Computed values

When NiTe2V2O10 in P-1 is calculated with PBE+U, the mean atomic volume is 12 Å3/atom. Experiment gives it a volume of 11.92 Å³/atom (293 K, diffraction).